First-principles data

| Crystal | Space group | System | Theory | Remark | Calculated band gap [eV] | experiment |
|---|---|---|---|---|---|---|
| rutile F2Ni | P4_2/mnm | - | LAK | - | 3.44 | band gap = 9.0 eV |
| Cu3TaTe4 | P-43m | - | HSEsol | - | 1.72 | - |
| Li5O5Sb | C2/m | +3% uniaxial strain along [001], other dimensions held | HSE06@PBE | - | 4.67 | - |
| GaAl3N4 | P-43m | -1% biaxial strain in the (001) plane | GW (G0W0@PBE) | - | 4.69 | Al0.75Ga0.25N (alloy, wurtzite, P63mc): band gap = 5.25 eV (film, 300 K, deep-UV photoluminescence) |
| In4SSeTe2 | Fmm2 | at 4 GPa | mBJ | - | 0.00 | - |
| alpha-Bi2O5Se | - | +1.6% biaxial strain in the (001) plane, other dimensions held | r2SCAN+rVV10 | - | 3.25 | - |
| W2AlNi | Pmm2 | at 8 GPa | PBE | - | 0.00 | - |
| CoNi3Si8 | Pmmm | +3.6% uniaxial strain along [001] | PBEsol | - | 0.00 | - |
| CN3VW3 | P3m1 | +1.5% shear strain between [11-20] and [1-100] | PBEsol | - | 0.00 | - |
| Hg2Na | Fd-3m | on the lattice of NaAg2 | PBE | - | 0.00 | unstrained Hg2Na (hexagonal, P6/mmm): band gap = 0 eV (a metal, no gap) |
| AlAs7In6 | I-4m2 | -4.5% uniaxial strain along [110] | PBE+D3 | - | 0.00 | - |
| HfZrSi2O8 | I-4m2 | - | HSE06@PBE | - | 6.98 | - |
| Ge6Ta2W | C222 | - | rSCAN | - | 0.00 | - |
| Al3InO6 | Cm | - | PBE | - | 2.56 | - |
| GeSiTi2 | Pmmm | -3% uniaxial strain along [001] | AM05 | - | 0.00 | - |
| GeSi7 | Cm | started as Cm | r2SCAN0 | - | 1.89 | - |
| Ge2SiSn | Cm | +2% biaxial strain in the (001) plane | WC | doubtful: the gap is so narrow that the bands may be crossed or inverted | 0.03 | - |
| Co6FePt7 | P4/mmm | - | WC | - | 0.00 | - |
| olivine Mg2O4Si | - | at 1.5 GPa | PBE | - | 4.85 | Mg2O4Si (forsterite, Pnma) at ambient pressure: band gap = 8.8 eV (298 K, approximate value) |
| HfO6Sr2Zr | P2_1/c | +0.8% biaxial strain in the (001) plane | r2SCAN | - | 4.35 | - |
| SrSnS3 | R3m | at 6 GPa | HSE06@PBE | - | 0.90 | - |
| Ag2AlGaO4 | P-3m1 | - | GW (G0W0@PBE) | - | 2.29 | - |
| Au6In4SnBi | C2/m | -2.4% biaxial strain in the (010) plane | r2SCAN | - | 0.00 | - |
| GeC5Si2 | Cm | -2% uniaxial strain along [100] | revPBE | - | 1.21 | - |